Simulation summary

a (110)-oriented Mo4 Ta1 surface (I4/m, no. 87) (d_slab = 14.9 Å) was studied in AM05, where its work function equals 3.78 eV.

Cd1 Co1 Fe1 O24 P6 Sb2 (R3, no. 146) was studied in PET-OMat-S (machine-learned potential), where its shear modulus (Hill average) equals 44.31 GPa, its Young's modulus (Hill average) equals 109.5 GPa, its highest zone-centre vibration of the computed cell equals 1176 cm⁻¹, its energy of mixing from CdFe2Sb2P6O24 and CdCo2Sb2P6O24 in the R-3 structure equals -0.539 meV/atom, its Poisson's ratio (Hill average) equals 0.236 and its longitudinal speed of sound in a polycrystal equals 5.830 km/s.

Within SevenNet-l3i5 (machine-learned potential), Au4Al7Ga (P-43m) is found to have a formation energy of -0.42 eV/atom.

a (100)-oriented As1 Cs1 Fe2 Si1 surface (I4mm, no. 107) (d_slab = 5.5 Å) was studied in PBE (remark: doubtful: it includes the strain energy of another functional's geometry), where its surface energy equals 0.75 J/m2.

CaPb3 (Pm-3m) was studied in PBEsol, where its density equals 9.534 g/cm³, its mean distance to the nearest neighbour equals 3.441 Å, its lattice constant a equals 4.866 Å, its mean distance from Ca to its 12 nearest neighbours equals 3.441 Å and its mean distance from Pb to its 12 nearest neighbours equals 3.441 Å. In the lab, it shows a = 4.901 Å (X-ray diffraction).

Within LDA, C6 Ge5 Si1 (P31m, no. 157) is found to have a formation energy of 0.28 eV/atom.

a (10-10)-oriented Ba1 Mg2 surface (P63/mmc, no. 194) (d_slab = 17.0 Å) was studied in SevenNet-0 (machine-learned potential), where its surface energy equals 0.22 J/m2.

Within PBEsol, a neutral N vacancy (V_N) in germanium nitride (Ge3N4) (I-43d, no. 220) (28-site supercell, μ_N at the N-rich limit) is found to have a formation energy of 2.62 eV.

Within r²SCAN, a Si-for-P substitution (Si_P) (next to 2 Ga and 2 In) in Ga2 In1 P3 (Imm2, no. 44) (doped with 16.7% silicon, biaxially strained by -1% in the ordered crystal's own (001) plane) is found to have a calculated widest gap near the Fermi level of 1.117 eV and a calculated gap between filled and empty levels of 0.000 eV.

The (11-20) surface of CoCu (P-6m2) (7.4 Å film) was studied in PBE, where its net magnetic moment equals 0.82 μB/atom.

A 2D slab of ordered Sn0.5Ge0.5Se0.5Te0.5 (Pmc21, no. 26) (3 ML) was studied in PBE, where its calculated band gap equals 0.69 eV.

Within HSE06@PBE, a (010)-oriented ordered In0.5Ga0.25Al0.25P surface (Cm, no. 8) (d_slab = 10.0 Å) is found to have a calculated smallest direct gap of 2.378 eV.

The (11-20) surface of Mg3ZnS4 (P-6m2) (6.3 Å film) was studied in PBEsol, where its electron affinity equals 3.42 eV.

A (11-20) slab of copper indium sulfide (CuInS2) (P63/mmc, no. 194) (d_slab = 9.8 Å) was studied in PBE, where its ionization energy equals 5.48 eV. As measured, CuInS2 (I-42d) has an ionisation energy of 5.05 eV.

a (111)-oriented α-chromium surface (d_slab = 9.9 Å) was studied in MEAM (force field), where its surface energy equals 2.45 J/m2. When Cr (bcc, Im-3m) is measured, the mean surface energy is 2.2 J/m².

The (001) surface of Ti (Fm-3m) (12.3 Å film) was studied in rSCAN (remark: doubtful: it includes the strain energy of another functional's geometry), where its surface energy equals 1.74 J/m2. Experiment gives Ti (phase not stated) a mean surface energy of 1.7 J/m² (high temperature, printed temperature unit doubtful).

Hf2 O8 Sn1 Ti1 (P2, no. 3) was studied in HSE06 (remark: doubtful: it includes the strain energy of another functional's geometry), where its energy of mixing from HfTiO4 and HfSnO4 in the P2/c structure equals 9.584 meV/atom.

Within revPBE, a (10-10)-oriented wurtzite cadmium sulfide surface (d_slab = 14.6 Å) is found to have an electron affinity of 4.48 eV. When CdS (P63mc) is measured, the electron affinity is 4.5 eV.

Within PBE, a 2D slab of tungsten disulfide (WS2) (biaxial strain ε_∥ = +1.2%) is found to have an ionization energy of 5.74 eV.

erbium phosphide (ErP) (Fm-3m, no. 225) was studied in r²SCAN (remark: not the ground state), where its volume equals 22.0 Å³/atom.

Within PBE, Al2 Ru1 (P-3m1, no. 164) (remark: doubtful) is found to have a mean Fermi velocity of 5.009 10⁵ m/s.

Within PBE0, Ba1 Cd2 P2 (P-3m1, no. 164) is found to have a calculated widest gap near the Fermi level of 2.164 eV and a calculated gap between filled and empty levels of 2.164 eV. In experiments on Ba1 Cd2 P2 (P-3m1), the band gap is 1.46 eV (powder, photoluminescence).

Within PBEsol, a (110)-oriented chalcopyrite silver gallium sulfide surface (d_slab = 10.0 Å) is found to have an ionization energy of 5.97 eV.

Within optB88-vdW, a (100)-oriented orthorhombic rhodium germanide surface (d_slab = 5.7 Å) (remark: doubtful) is found to have a work function of 4.95 eV.